When RbNiPF₆ (space group P3) is calculated with hybrid DFT (HSE06), the mean atomic volume is 18.4 Å^3/atom.
We ran G0W0+BSE on h-BN (space group P63/mmc) (+1.5% uniaxial strain along [1-100], other dimensions held) and found that its binding energy of the lowest Q = 0 exciton is 0.841 eV, its spectral position of the lowest-energy bright exciton is 5.690 eV and its index of refraction n at a wavelength of 589 nm accounting for electron-hole attraction is 2.121. When unstrained BN (hBN, P63/mmc) is measured, the exciton binding energy is 149 meV (single crystal, optical absorption and cathodoluminescence). When unstrained BN (hexagonal (graphite-like), P63/mmc) is measured, the refractive index is 1.8 (300 K, infrared).
When YAlSi₂ (space group P-3m1) is calculated with SG4, the calculated E_g is 0.00 eV.
When AgAuSn (space group I4mm) is calculated with AM05, the electronic density of states near the Fermi level (within about 0.2 eV) is 0.257 states/eV per atom, the Fermi-surface average of v_F is 11.05 10⁵ m/s and the relative energy E_rel (reference: F-43m structure) is -72.52 meV per atom.
When beryllium selenide (space group P4/nmm) is calculated with rev-vdW-DF2 (remark: without LO-TO splitting), the maximum zone-center phonon frequency (no LO-TO splitting) is 603 cm⁻¹. Measurements on BeSe (F-43m) find a highest zone-centre phonon of 501 cm⁻¹ (film, Raman scattering).
We ran r2SCAN0 on LiNbS₃ (space group R3c) and found that its calculated minimum direct energy gap is 2.524 eV.
We ran hybrid DFT (HSE06) on TiCu₂Pt (space group P4mm) and found that its electronic density of states near the Fermi level (within about 0.2 eV) is 0.535 states/eV per atom and its Fermi-surface average of v_F is 4.086 10⁵ m/s.
We ran vdW-DF3-opt1 on Mo₂TaNbC₄ (space group Pmm2) and found that its formation energy per atom is -0.31 eV/atom.
When Zr₂PdIrCu₂In₂ (space group P-4m2) is calculated with DFT (PBEsol), the incompressibility is 156 GPa.
We ran DFT-LDA on TiPtSSe3 (space group Pm) (+1.5% biaxial strain in the (100) plane) and found that its electronic density of states near the Fermi level (within about 0.2 eV) is 0.109 states/eV per atom.
When strontium nitride bromide (space group R3m) is calculated with PET-OMat-S (machine-learned potential), the elastic constant C44 is 17.20 GPa, the Poisson's ratio ν_H in the Hill approximation is 0.261, the longitudinal wave velocity of the polycrystalline aggregate is 4.080 km/s, the transverse sound velocity v_t of the polycrystalline aggregate is 2.320 km/s and the Debye temperature Θ_D from the average sound velocity is 262.3 K.
When NaGaGeSeS₃ (space group P1) is calculated with DFT (r2SCAN), the crystallographic density D_x is 3.217 g/cm³, the mean NN distance is 2.326 Å, the cell length a is 6.152 Å, the length of lattice vector b is 6.190 Å, the lattice constant c is 6.313 Å and the average distance between S and its 2 nearest neighbours is 2.254 Å.
We ran hybrid DFT (HSE06) on Al₃PAs₂ (space group P3m1) and found that its calculated minimum direct energy gap is 3.036 eV.
We ran DFT (r2SCAN) on BeCdSe₂ (space group C2) and found that its static k value is 9.5.
We ran DFT-LDA on RbKMgGeO₄ (space group I-4) and found that its Debye temperature Θ_D from the average sound velocity is 307.8 K.
We ran MS-B86bl on K₂MgGeSeS₃ (space group Cm) and found that its mean atomic volume is 26.6 Å^3/atom.
When Mg₃Cd₂ZnS₆ (space group P3m1) is calculated with DFT (PBEsol) (remark: without LO-TO splitting), the maximum zone-center phonon frequency (no LO-TO splitting) is 388 cm⁻¹.
When Al₃GaTe₂SeS (space group Cm) is calculated with r2SCAN+D3(BJ), the calculated E_g is 1.39 eV.
When BaSr₃Mg₂As₄ (space group Cm) (ε = +1.5% along [001], all other strain components zero) is calculated with DFT (r2SCAN), the calculated minimum direct energy gap is 1.419 eV.
We ran DFT-LDA on CaLa₂SnN (space group P4/mmm) and found that its mean atomic volume is 24.1 Å^3/atom.
We ran r2SCAN+SOC on La₄Rh₄PbSi₃ (space group I4mm) and found that its formation energy per atom is -0.87 eV/atom.
We ran DSH on B8 magnesium telluride and found that its calculated minimum direct energy gap is 2.882 eV. As measured, MgTe (zincblende, F-43m) has a band gap of 3.4 eV (direct, low temperature).
When IBrCl₂ (space group P-1) (P = 8 GPa) is calculated with rVV10, the lowest Γ-point phonon frequency excluding acoustic modes (imaginary reported as negative) is 56.23 cm⁻¹.
When Li₂Al₂SSe₃ (space group C2) is calculated with rVV10+U, the Debye temperature Θ_D from the average sound velocity is 295.0 K.